Calculated properties

Within r2SCAN, the (110) surface of RuCuAl3 (I4mm) (8.8 Å film) is found to have an avg. NN distance r$_{NN}$ of 2.527 Å, a vertical distance between the film's topmost and bottommost nuclei of 6.842 Å and a shortest interatomic distance d$_{min}$ of 2.458 Å.
The (100) surface of SrCuMnGe$_2$ (#119) (8.4-Å-thick slab) was studied in r2SCAN, where its magnetic moment per atom equals 0.79 μB/atom.
ZrVRh$_6$ (#123) was studied in HSE06, where its density of electronic states g(E) within roughly 0.4 eV on either side of the Fermi level equals 0.492 states/eV per atom.
$\mathrm{V_{Zn}}^{×}$ (site 4 of 4) in HgZn$_4$S$_3$Se$_2$ (#44) (30-atom simulation cell, with respect to the elemental phases) was studied in HSE06 (remark: doubtful: it includes the strain energy of another functional's geometry), where its defect formation energy equals 4.85 eV.
The (110) surface of Sc$_5$MnCu$_4$ (#123) (9.0-Å-thick slab) was studied in HISS, where its calculated E$_{gap}$ equals 0.00 eV.
Within PET-OMAD-S (machine-learned potential), LiSrP (#62) is found to have an elastic Debye temperature θ$_D$ of 353.0 K.
La3Pt2Si4 (C2/m) was studied in PBEsol, where its formation enthalpy equals -1.06 eV per atom.
Within rev-vdW-DF2, the (11$\bar{2}$0) surface of HgZn$_3$S$_3$Se (#160) (9.8-Å-thick slab) is found to have an ionisation energy of 5.90 eV.
Within PBEsol, MnFe$_4$ (#139) is found to have a density of electronic states g(E) within roughly 0.2 eV on either side of the Fermi level of 1.039 states/eV per atom, a spin polarization near the Fermi level of 45.04 % and a highest spin magnetic moment among all atomic sites of 2.210 Bohr magnetons.
The (110) surface of SrCaAuAl (#38) (9.4-Å-thick slab) was studied in r2SCAN, where its avg. NN distance r$_{NN}$ equals 2.862 Å, its vertical distance between the film's topmost and bottommost nuclei equals 8.098 Å and its shortest interatomic distance d$_{min}$ equals 2.538 Å.
Within r2SCAN, WMo3Ru4 (P-6m2) is found to have a formation enthalpy of 0.10 eV per atom.
Within HSE06, V substituting for Bi in SrBi2O6 (P-31m) (1 in 6) is found to have a cell length a of 5.456 Å, a cell length c of 5.386 Å, a doped-site bond distance d$_{avg}$, averaged over the 6 nearest neighbours of 1.879 Å and a ΔV/V (per-atom volumes) of -3.169 %.
Within PBEsol, $\mathrm{Zn_{Au}}^{×}$ (next to 2 Ag, 3 Au and 7 Zn) in Au$_5$Ag$_2$Zn$_5$ (#12) (36-atom simulation cell, with respect to the elemental phases) is found to have a defect formation energy of 0.32 eV.
Within PBEsol, $\mathrm{H_{i}}^{×}$ in Zn$_4$HfSnO$_8$ (#10) (28-atom simulation cell, with respect to the elemental phases) is found to have a defect formation energy of 0.21 eV.
Within r2SCAN+SOC, the (010) surface of Sc4BBrCl4 (C2/m) (3.6 Å film) is found to have a calculated E$_{gap}$ of 0.43 eV.
MoRh$_4$Pt$_4$ (#139) was studied in PBEsol, where its density of electronic states g(E) within roughly 0.2 eV on either side of the Fermi level equals 0.965 states/eV per atom.
$\mathrm{Ta_{Cr}}$ in L12 CrPt$_3$ (sublattice concentration 1/8) was studied in HSE12 (remark: doubtful: the run may have ended in a false, metastable or unconverged electronic or spin state), where its density of electronic states g(E) within roughly 0.4 eV on either side of the Fermi level equals 0.552 states/eV per atom, its spin polarization near the Fermi level equals 25.75 %, its total magnetization of the cell equals 24.59 Bohr magnetons and its highest spin magnetic moment among all atomic sites equals 3.844 Bohr magnetons.
In experiments on Cd2P3I (C2/c), the band gap is 1.74 eV (powder). Within HSEsol, Cd$_2$P$_3$I (#15) is found to have a calculated E$_{gap}$ of 1.73 eV.
Within r2SCAN, MgAg3Zn3 (P63/m) is found to have a formation enthalpy of -0.08 eV per atom.
Within r2SCAN, $\mathrm{Ni_{W}}$ in D019 WIr$_3$ (#194) (sublattice concentration 1/6) is found to have a cell length a of 5.491 Å, a cell length c of 4.388 Å, a doped-site bond distance d$_{avg}$, averaged over the 12 nearest neighbours of 2.735 Å and a ΔV/V (per-atom volumes) of -0.813 %.
A thin (110)-oriented layer of ordered Zr$_{0.5}$Ti$_{0.5}$Pd (approximately 13 Å thick, indexed in the ordered unit cell, with Pt on the outermost Pd sites) was studied in v2-sregTM, where its calculated E$_{gap}$ equals 0.00 eV.
Co$_2$Cu$_3$Al$_2$ (#160) was studied in PBEsol, where its calculated E$_{gap}$ equals 0.00 eV.
Within HSE06, Te substituting for I in NaH4O2I (P-1) (1 in 6) is found to have a calculated widest DOS gap near the Fermi level E$_F$ of 2.294 eV, a calculated energy gap between occupied and unoccupied states of 1.445 eV, a total magnetization of the cell of 1 Bohr magnetons and a highest spin magnetic moment among all atomic sites of 0.440 Bohr magnetons.
$\mathrm{In_{Pt}}$ in Pt$_2$CuAl (#123) (sublattice concentration 1/16) was studied in PET-OMAD-S (machine-learned potential), where its substitutional energy equals 1.57 eV.
The (10$\bar{1}$0) surface of Nb$_2$Ru (#164) (15.6-Å-thick slab) was studied in r2SCAN, where its work function Φ equals 3.86 eV.
Within AM05, $\mathrm{V_{As}}^{×}$ (8-fold site) in Hf$_2$GeAs$_3$ (#115) (24-atom simulation cell, with respect to the elemental phases) (remark: doubtful: it includes the strain energy of another functional's geometry) is found to have a defect formation energy of 1.75 eV.
$\mathrm{V_{Mg}}^{×}$ in Mg$_2$Pd$_9$In (#123) (24-atom simulation cell, with respect to the elemental phases) was studied in PET-MAD-S 1.6 (machine-learned potential), where its defect formation energy equals 3.20 eV.
Within r2SCAN, a neutral Ga-on-Au antisite (11-fold site) in Au8Ga2Sb (P-1) (33-atom cell) is found to have a density of electronic states g(E) within roughly 0.4 eV on either side of the Fermi level of 0.302 states/eV per atom.
Within r2SCAN, $\mathrm{Te_{In}}^{×}$ (next to 6 Te) in In$_2$HgTe$_2$ (#2) (30-atom simulation cell, with respect to the elemental phases) is found to have a defect formation energy of 1.35 eV.
Fe11Si (Cmmm) was studied in PBEsol, where its cell length a equals 3.930 Å, its cell length b equals 11.81 Å, its cell length c equals 5.576 Å, its density equals 8.246 g/cm³, its avg. NN distance r$_{NN}$ equals 2.401 Å and its shortest interatomic distance d$_{min}$ equals 2.395 Å.
Within HSE06, InFeTa$_2$O$_8$ (#8) (remark: doubtful: it includes the strain energy of another functional's geometry) is found to have an E$_{mix}$ (ref. InTaO$_4$ and FeTaO$_4$, both C2/m) of 16.73 meV/atom.
Within PBEsol, the (001) surface of Mg$_5$Rh$_4$Ga$_2$ (#2) (14.9-Å-thick slab) is found to have a density of electronic states g(E) within roughly 0.2 eV on either side of the Fermi level of 0.354 states/eV per atom.